Computed values

GeTa(PO4)3 [R3c] by r2SCAN meta-GGA → calculated minimum direct band gap with spin-orbit coupling 4.32 eV
Sb4Se3SI4 [Pm] by r2SCAN+rVV10 → calculated minimum direct band gap with spin-orbit coupling 1.50 eV
Cs2SnI5Br [I4mm] by r2SCAN+rVV10 → calculated minimum direct band gap with spin-orbit coupling 0.28 eV; vs experiment: Cs2SnI5Br (alloy, Fm-3m): band gap 1.38 eV (film, optical absorption edge)
Rb2SiTe2S [P-1] by r2SCAN+rVV10 → calculated minimum direct band gap with spin-orbit coupling 2.09 eV
Swarts reagent (SbF3) [P212121] by r2SCAN meta-GGA → calculated minimum direct band gap with spin-orbit coupling 5.21 eV
Pb2B2O5 [P1] by r2SCAN meta-GGA → calculated minimum direct band gap with spin-orbit coupling 3.10 eV
Hg5In2Se8 (mercury indium selenide) [I-4m2] by r2SCAN+rVV10 → calculated minimum direct band gap with spin-orbit coupling 0.29 eV
K2MgHf2Te6 (potassium magnesium hafnium telluride) [C2/m] by r2SCAN+rVV10 → calculated minimum direct band gap with spin-orbit coupling 0.92 eV
Li2PbCdBr6 [R3] by r2SCAN+rVV10 → calculated minimum direct band gap with spin-orbit coupling 3.14 eV
C11H16N2O2SiW [P-1] by r2SCAN+rVV10 → calculated minimum direct band gap with spin-orbit coupling 2.42 eV
KZnAsTe3 [P21/m] by r2SCAN+rVV10 → calculated minimum direct band gap with spin-orbit coupling 1.18 eV
C4H5N3I2 [P-1] by r2SCAN+rVV10 → calculated minimum direct band gap with spin-orbit coupling 3.73 eV
K2ThW3O12 (potassium thorium tungsten oxide) [R-3m] by r2SCAN meta-GGA → calculated minimum direct band gap with spin-orbit coupling 2.39 eV
CsSbCl4 [C2/m] by r2SCAN+rVV10 → calculated minimum direct band gap with spin-orbit coupling 3.87 eV
Cs2GeI4 [I4/mmm] by r2SCAN+rVV10 → calculated minimum direct band gap with spin-orbit coupling 0.91 eV
Pb2ZnO2I2 [C2/m] by r2SCAN+rVV10 → calculated minimum direct band gap with spin-orbit coupling 2.40 eV